Computed values

compound, space group, case, method, remark, result, experiment
NiAu, "R-3m, no. 166", -3% biaxial strain in the (0001) plane, RPBE, -, net spin moment 0.21 μ_B/atom, -
GeSiN2O, "Cc, no. 9", -, BLYP, -, harmonic mean of the directional hole effective masses 2.250 m0, -
zinc-blende GaAs, F-43m, -, PET-MAD-S 1.6 (machine-learned potential), without LO-TO splitting, highest optical phonon frequency at Γ 260 1/cm, highest zone-centre phonon = 268.2 cm⁻¹ (far-infrared ellipsometry)
Mo3Ag, "P2/m, no. 10", +1.5% uniaxial strain along [100], DFT (LDA), -, electronic density of states near the Fermi level (within about 0.2 eV) 0.737 states/eV per atom; strain energy per atom 1.485 meV/atom; uniaxial stress σ (positive in tension) 1.758 GPa, -
NbMo3, Cmmm, -2% uniaxial strain along [010], DFT-r2SCAN, -, lattice parameter along the a axis 3.196 Å; lattice constant b 4.424 Å; lattice parameter c 9.094 Å; D_calc 9.836 g/cm³; average nearest-neighbor distance 2.729 Å; shortest bond length from Nb to its first coordination sphere 2.729 Å, -
Na5FBr4, "I4/mmm, no. 139", -, DFT-PBE, -, electron effective mass 0.38 m0, -
Ga2S3, "R-3, no. 148", -, DFT-PBE, -, lowest q = 0 optical phonon frequency ν_opt (minus sign if imaginary) 67.63 1/cm, -
LaLi2InO4, "C2/m, no. 12", at 10 GPa, DFT-PBEsol, -, electron effective mass 0.40 m0, -